compound & space group & functional & mean atomic volume [Å^3/atom] & experiment \\
\hline
C$_{3}$H$_{3}$S$_{2}$I & P$\bar{1}$ & HSE06+D3 & 16.6 & - \\
Pt$_{2}$Sn$_{3}$ & P6$_{3}$/mmc & r2SCAN & 21.6 & volume = 21.08 Å³/atom (diffraction) \\